| compound | symmetry | case | method | volume per atom [A^3/atom] | experiment |
|---|---|---|---|---|---|
| BeHgS₄Zn₂ | R3m | - | HSE06 | 20 | - |
| NbNi₅ | F4̄3m | at 2 GPa | r²SCAN+rVV10 | 11 | - |
| CdPdY₂ | P4/mmm | - | PET-OMAD-S (machine-learned potential) | 23 | - |
| O₈Sn₂TiV | Immm | - | r²SCAN | 11 | - |
| CoPd8 | I4/mmm | - | r²SCAN | 15 | - |
| La3As2Te | Immm | - | vdW-DF3-opt1 | 30 | - |
| Hg2SnGeAs4 | I-42m | - | LDA | 26 | - |
| ZrO₂ (zirconia) | Pca2₁ | +1% biaxial strain in the (010) plane | r²SCAN | 12 | unstrained ZrO2 (Pca21): volume = 11.28 Å³/atom (diffraction) |